Simulation summary

Q: What does r2SCAN+D3(BJ) give for BiInTe₃ (space group R3m, rhombohedral)?
A: The V/N is 33.2 A^3/atom.

Task: estimate the PBEsol result for Ba2Mg6Si2Ge (space group Imm2).
Answer: V/N 25.3 A^3/atom

Task: estimate the PET-OMAD-S+D3(BJ) (machine-learned potential) result for C₆H₈N₂O₂ (space group P2₁/c, monoclinic) (+1% biaxial strain in the (010) plane).
Answer: V/N 8.4 A^3/atom
When unstrained C6H8N2O2 (P21/c) is measured, the volume is 9.13 Å³/atom (100 K, diffraction).

Q: What does PET-MAD-S 1.6 (machine-learned potential) give for YAgSe₂ (space group C2/m, monoclinic) (-1.5% biaxial strain in the (100) plane)?
A: The V/N is 25.7 A^3/atom.

Q: What does rev-vdW-DF2 give for Re₄S₅Se₂Te (space group P3m1, trigonal)?
A: The V/N is 19.1 A^3/atom.

Q: What does r2SCAN give for TlCu₃Se₂ (space group C2/m, monoclinic) (-1.5% biaxial strain in the (001) plane)?
A: The V/N is 19.4 A^3/atom.

Task: estimate the N12 result for La₂Rh (space group R-3m, rhombohedral).
Answer: V/N 30.3 A^3/atom

Q: What does r2SCAN give for Co₂V₂Se₃S₃ (space group Pm, monoclinic)?
A: The V/N is 16.3 A^3/atom.

Q: What does PBEsol give for Ta₃Nb₂Pt (space group Cmmm, orthorhombic)?
A: The V/N is 17.0 A^3/atom.

Task: estimate the BEEF-vdW result for Hf₄MnPd₃ (space group P4/mmm, tetragonal).
Answer: V/N 17.8 A^3/atom

Q: What does PBEsol give for Cr2Ru3Sn (space group P4/mmm)?
A: The V/N is 13.9 A^3/atom.

Q: What does MACE-MPA-0 (machine-learned potential) give for Rb₂LiAlH₆ (space group Fm-3m, cubic)?
A: The V/N is 13.4 A^3/atom.

Task: estimate the rev-vdW-DF2 result for PbS (lead monosulfide) (space group I4/mmm, tetragonal).
Answer: V/N 28.6 A^3/atom
In the lab, PbS (Fm-3m) shows a volume of 25.86 Å³/atom (120 K, diffraction).

Task: estimate the HSE06 result for K₂BaIrO₄ (space group I-4m2, tetragonal) (-2% biaxial strain in the (001) plane).
Answer: V/N 17.3 A^3/atom

Q: What does r2SCAN give for LaMoO₄ (space group C2/c, monoclinic)?
A: The V/N is 13.7 A^3/atom.

Task: estimate the MEAM (force field) result for FeCoNi₆ (space group Pmm2, orthorhombic).
Answer: V/N 11.1 A^3/atom